Within DD-RSH-CAM, Ge<sub>4</sub>N<sub>4</sub>SO in Cm, monoclinic is found to have a theoretical band gap of 4.94 eV.
Within DFT-r2SCAN, the (110) CsH<sub>2</sub>N surface in P2<sub>1</sub>/m, monoclinic (thickness t = 9.6 Å) is found to have a theoretical band gap of 2.27 eV.
Within optB88-vdW, the (101) SrRuGa surface in P4/nmm, tetragonal (thickness t = 15.1 Å) is found to have a theoretical band gap of 0.00 eV.
the (110) Ti<sub>2</sub>Ni surface in I4/mmm, tetragonal (thickness t = 12.6 Å) was studied in DFT (LDA), where its theoretical band gap equals 0.00 eV.
Within sX-LDA, the (001) Ba<sub>5</sub>Sb<sub>4</sub> surface in Cmce, orthorhombic (thickness t = 18.0 Å) is found to have a theoretical band gap of 0.77 eV.
Within DFT-HSE06, CrPd<sub>4</sub>Au<sub>4</sub> in I4/mmm, tetragonal (remark: not the ground state) is found to have a theoretical band gap of 0.00 eV.
Within DFT-HSE06, a (10-10) film of Mn3Sn (about 9 Å thick, with Pt for the outermost Sn) is found to have a theoretical band gap of 0.00 eV.
HfPdSb in Pnma, orthorhombic was studied in DFT-HSE06, where its theoretical band gap equals 0.00 eV.
Within HSEsol, Na<sub>2</sub>CdSiSe<sub>2</sub>S<sub>2</sub> in C2, monoclinic is found to have a theoretical band gap of 3.04 eV.
Within DFT-PBEsol, Fe<sub>6</sub>Co in R-3, rhombohedral is found to have a theoretical band gap of 0.00 eV.
Cs<sub>2</sub>UO<sub>4</sub> in I4/mmm, tetragonal was studied in TASK, where its theoretical band gap equals 2.32 eV.
ordered PtGe<sub>0.5</sub>Si<sub>0.5</sub> in Pmc2<sub>1</sub>, orthorhombic was studied in DFT-PBEsol, where its theoretical band gap equals 0.00 eV.
Within HISS, the (001) SrAg<sub>2</sub>Te<sub>2</sub> surface in C2/c, monoclinic (thickness t = 6.8 Å) is found to have a theoretical band gap of 1.99 eV.
Within HLE16, LuBiO<sub>4</sub> in P2/c, monoclinic is found to have a theoretical band gap of 0.73 eV.
Within r2SCAN0, ordered Ba<sub>0.5</sub>Sr<sub>0.5</sub>CdSbBr in P2/m, monoclinic is found to have a theoretical band gap of 1.72 eV.
A (100) film of Ta2WTiC4 (about 9 Å thick, with V for the outermost Ti) was studied in DFT-HSE06, where its theoretical band gap equals 0.00 eV.
the (100) CrRh surface in Cmmm, orthorhombic (thickness t = 5.7 Å) was studied in DFT-r2SCAN, where its theoretical band gap equals 0.00 eV.
SrCu<sub>2</sub>SiS<sub>4</sub> in I-42m, tetragonal was studied in r2SCAN+SOC, where its theoretical band gap equals 1.72 eV. When SrCu2SiS4 (P3121) is measured, the band gap is 3.04 eV (powder, 295 K, diffuse reflectance).
Sn<sub>2</sub>Si<sub>3</sub>Ge<sub>2</sub>C in Pm, monoclinic was studied in DFT-HSE06, where its theoretical band gap equals 0.00 eV.
Within DFT-PBEsol, the (010) Rb<sub>2</sub>Cd<sub>2</sub>OSe<sub>2</sub> surface in C2/m, monoclinic (thickness t = 6.4 Å) is found to have a theoretical band gap of 1.53 eV.
Within DFT-HSE06, ordered CuCNTe<sub>0.5</sub>S<sub>0.5</sub> in Pm, monoclinic is found to have a theoretical band gap of 2.68 eV.
Within HSEsol+SOC, the (100) Ag<sub>2</sub>AuVS<sub>4</sub> surface in I-42m, tetragonal (thickness t = 8.3 Å) is found to have a theoretical band gap of 0.65 eV.
Within HISS+SOC, the (10-10) AuRhO<sub>2</sub> surface in P6<sub>3</sub>/mmc, hexagonal (thickness t = 8.0 Å) (remark: doubtful) is found to have a theoretical band gap of 1.42 eV.
Within DFT-HSE06, K5CuBi2 in R-3m is found to have a theoretical band gap of 0.72 eV.